Task: estimate the rigid-ion Morse (force field) result for Ba4Zr3TiO12 (space group P4/mmm) (at 6 GPa).
Answer: volume 13.9 Å^3/atom

Task: estimate the DFT (PBEsol) result for Mo1 Pt2 W1 (space group P4/mmm, no. 123).
Answer: volume 15.0 Å^3/atom

Q: What does SCAN give for Ca3IrO6 (space group Fm-3m)?
A: The volume is 13.3 Å^3/atom.

Task: estimate the PET-OMAD-S+D3(BJ) (machine-learned potential) result for C5H5Br5 (space group P21/c).
Answer: volume 14.9 Å^3/atom
When C5H5Br5 (P21/c) is measured, the volume is 16.50 Å³/atom (150 K, diffraction).

Task: estimate the DFT (PBEsol) result for HZn2PSe5 (space group P-1).
Answer: volume 23.5 Å^3/atom

Q: What does PET-OMat-S (machine-learned potential) give for AuAg6 (space group R-3m) (at 2.5 GPa)?
A: The volume is 17.5 Å^3/atom.

Q: What does SOGGA give for C2 Hf1 Zr1 (space group P6̄m2, no. 187)?
A: The volume is 12.4 Å^3/atom.

Q: What does MACE-MPA-0 (machine-learned potential) give for Mn1 Ni5 (space group P6̄2m, no. 189) (ε_biax = -0.75% in the (0001) plane)?
A: The volume is 11.1 Å^3/atom.

Task: estimate the PET-OMat-S (machine-learned potential) result for Sn1 Ta1 Ti2 (space group P4₂/mmc, no. 131).
Answer: volume 18.3 Å^3/atom

Q: What does DFT (PBEsol) give for Ce2 Fe3 Ge9 La1 (space group Fmm2, no. 42) (ε_biax = +1.5% in the (001) plane)?
A: The volume is 18.1 Å^3/atom.

Q: What does rev-vdW-DF2 give for S3 Se7 Sn2 Zr3 (space group P3m1, no. 156)?
A: The volume is 24.9 Å^3/atom.

Q: What does PET-OMat-S (machine-learned potential) give for Cu1 Mn2 Rh5 (space group I4/mmm, no. 139) (pressurized to 16 GPa) (remark: not the ground state)?
A: The volume is 12.2 Å^3/atom.

Task: estimate the DFT (PBEsol) result for As1 In4 N2 P1 (space group Aem2, no. 39).
Answer: volume 20.3 Å^3/atom

Task: estimate the PET-MAD-S 1.6 (machine-learned potential) result for Ti2 W1 (space group P1̄, no. 2).
Answer: volume 16.6 Å^3/atom

Task: estimate the DFT (PBEsol) result for Mg5 Ta3 Zr1 (space group C2/c, no. 15).
Answer: volume 20.2 Å^3/atom

Task: estimate the HSE06 hybrid DFT result for Co1 Ge1 Ni3 Si3 (space group R3, no. 146) (ε_biax = +3% in the (0001) plane).
Answer: volume 11.6 Å^3/atom

Q: What does HSE06+D3 give for C₄H₄N₈O₂ (space group P2₁/c, no. 14) (+1.2% uniaxial deformation along [001])?
A: The volume is 10.1 Å^3/atom.
Experiment gives unstrained C4H4N8O2 (P21/c) a volume of 10.03 Å³/atom (153 K, diffraction).

Task: estimate the DFT (PBEsol) result for NaZn2AlSe4 (space group P1).
Answer: volume 24.2 Å^3/atom

Q: What does r2SCAN meta-GGA give for Ca1 O10 V4 (space group Pmm2, no. 25) (spin polarization neglected)?
A: The volume is 12.6 Å^3/atom.

Q: What does DFT (PBEsol) give for Ag3 Au2 Mg2 Pd5 (space group Cm, no. 8) (pressurized to 5 GPa)?
A: The volume is 15.3 Å^3/atom.

Q: What does DFT-LDA give for Co1 In2 Ni1 Sn2 (space group R3m, no. 160) (ε_biax = +1.6% in the (112̄0) plane)?
A: The volume is 18.9 Å^3/atom.

Task: estimate the SevenNet-0 (machine-learned potential) result for Ag2 Hg1 Sn1 Te4 (space group Fmm2, no. 42).
Answer: volume 35.1 Å^3/atom

Q: What does r2SCAN meta-GGA give for InAlBAs3 (space group Pm) (Pm order with 56% unlike pairs)?
A: The volume is 21.3 Å^3/atom.

Task: estimate the DFT-LDA result for Ba3SSe2 (space group P-3m1) (-1% biaxial strain in the (11-20) plane).
Answer: volume 32.8 Å^3/atom

Task: estimate the PET-MAD-S 1.6 (machine-learned potential) result for Mg2Ta2O7 (space group C2/m) (-0.5% uniaxial strain along [100]).
Answer: volume 13.6 Å^3/atom

Task: estimate the DFT (PBEsol) result for Se8 Sn1 Tl4 (space group R3m, no. 160).
Answer: volume 28.5 Å^3/atom

Q: What does HSE06 hybrid DFT give for In1 S1 (space group F4̄3m, no. 216) (pressurized to 1.5 GPa)?
A: The volume is 29.4 Å^3/atom.
As measured, In1 S1 (Pnnm) at ambient pressure has a volume of 23.29 Å³/atom (diffraction).

Task: estimate the DFT-LDA result for AgNiCuAl (space group Pmmm).
Answer: volume 12.5 Å^3/atom

Q: What does r2SCAN meta-GGA give for Cs3FeO4 (space group I4/mmm)?
A: The volume is 22.9 Å^3/atom.

Task: estimate the r2SCAN meta-GGA result for Cr3 Mo3 Si2 (space group R3̄, no. 148) (pressurized to 2.5 GPa).
Answer: volume 12.9 Å^3/atom

Q: What does HSE12 give for PtSn4 (space group Ccce) (+1% uniaxial strain along [100])?
A: The volume is 23.6 Å^3/atom.
In experiments on unstrained PtSn4 (Ccce), the volume is 23.39 Å³/atom (diffraction).

Task: estimate the DFT (PBEsol) result for Ge1 Pb5 Sn2 (space group Imm2, no. 44).
Answer: volume 37.1 Å^3/atom